{"formula": "monoclinic Hf2ZrVMn2Si4", "sg": "Cm, #8", "case": "uniaxial [010] strain of +0.8%", "xc": "HSE06", "volume [Å3/atom]": 15.2}
{"formula": "rhombohedral IrTe6Br3", "sg": "R-3c, #167", "xc": "r2SCAN+rVV10", "volume [Å3/atom]": 31.1}
{"formula": "monoclinic MnFe4", "sg": "C2/m, #12", "case": "biaxial ε∥ = +3.6%, (001) plane", "xc": "MEAM (force field)", "volume [Å3/atom]": 12.5}
{"formula": "rhombohedral HgSiCl6", "sg": "R-3, #148", "xc": "PBEsol", "volume [Å3/atom]": 22.2}
{"formula": "rhombohedral InSc2Al4N7", "sg": "R3m, #160", "case": "biaxial ε∥ = +2%, (0001) plane", "xc": "PBEsol", "volume [Å3/atom]": 12.6}
{"formula": "rhombohedral PbTiH4", "sg": "R-3m, #166", "xc": "optB88-vdW", "volume [Å3/atom]": 11.2}
{"formula": "LuFeSi", "sg": "P4/nmm", "xc": "PBEsol", "volume [Å3/atom]": 16.2}
{"formula": "trigonal CsAlAsH", "sg": "P3m1, #156", "case": "biaxial ε∥ = +0.8%, (0001) plane", "xc": "HSE06", "volume [Å3/atom]": 25.1}
{"formula": "rhombohedral Pb2CGe", "sg": "R3m, #160", "xc": "PET-OMat-S (machine-learned potential)", "volume [Å3/atom]": 26.1}
{"formula": "Mg2Zn3S2Se3", "sg": "Imm2", "case": "+2% biaxial strain in the (010) plane", "xc": "r2SCAN", "volume [Å3/atom]": 23.3}
{"formula": "monoclinic Bi3SbSeTe5", "sg": "Pm, #6", "case": "biaxial ε∥ = +0.5%, (001) plane", "xc": "GFN1-xTB (tight binding)", "volume [Å3/atom]": 29.4}
{"formula": "tetragonal TiPdSi2", "sg": "P4/mmm, #123", "case": "biaxial ε∥ = +2%, (001) plane", "xc": "MACE-MPA-0 (machine-learned potential)", "volume [Å3/atom]": 14.1}
{"formula": "hexagonal CoS", "sg": "P6_3/mmc, #194", "xc": "PBEsol", "volume [Å3/atom]": 14.3}
{"formula": "rhombohedral Y3C2", "sg": "R-3m, #166", "case": "biaxial ε∥ = +1.6%, (11-20) plane", "xc": "r2SCAN", "volume [Å3/atom]": 22.1}
{"formula": "monoclinic In3Sc2N5", "sg": "C2/m, #12", "case": "uniaxial [001] strain of +3%", "xc": "PBEsol", "volume [Å3/atom]": 12.3}
{"formula": "monoclinic Sr2RuCuZn6", "sg": "C2/m, #12", "case": "biaxial ε∥ = +2%, (001) plane", "xc": "PBEsol", "volume [Å3/atom]": 20.4}
{"formula": "tetragonal FeGa3", "sg": "P4_2/mnm, #136", "case": "uniaxial [100] strain of -1.5%", "xc": "r2SCAN", "volume [Å3/atom]": 15.4, "observed": "unstrained FeGa3 (P42/mnm): volume 16.12 Å³/atom (diffraction)"}
{"formula": "tetragonal Ni2CuGa", "sg": "P4/mmm, #123", "xc": "mBEEF", "volume [Å3/atom]": 11.2}
{"formula": "cubic Ti7AlN2", "sg": "Fm-3m, #225", "xc": "PET-MAD-S 1.6 (machine-learned potential)", "volume [Å3/atom]": 14.2}
{"formula": "rhombohedral LaY2B6", "sg": "R-3m, #166", "xc": "PBEsol", "volume [Å3/atom]": 12.5}
{"formula": "Si13C", "sg": "Imm2", "case": "at 10 GPa", "xc": "MACE-MPA-0 (machine-learned potential)", "volume [Å3/atom]": 17.1}
{"formula": "SiBi4Se7", "sg": "P-3m1", "case": "-1.5% biaxial strain in the (0001) plane", "xc": "rVV10", "volume [Å3/atom]": 28.1}
{"formula": "orthorhombic Zn5CuSiO8", "sg": "Immm, #71", "xc": "r2SCAN", "volume [Å3/atom]": 10.1}
{"formula": "FeSi-type CrSi", "case": "biaxial ε∥ = -1.5%, (110) plane", "xc": "r2SCAN", "volume [Å3/atom]": 11.6, "observed": "unstrained CrSi (P213): volume 12.33 Å³/atom (diffraction)"}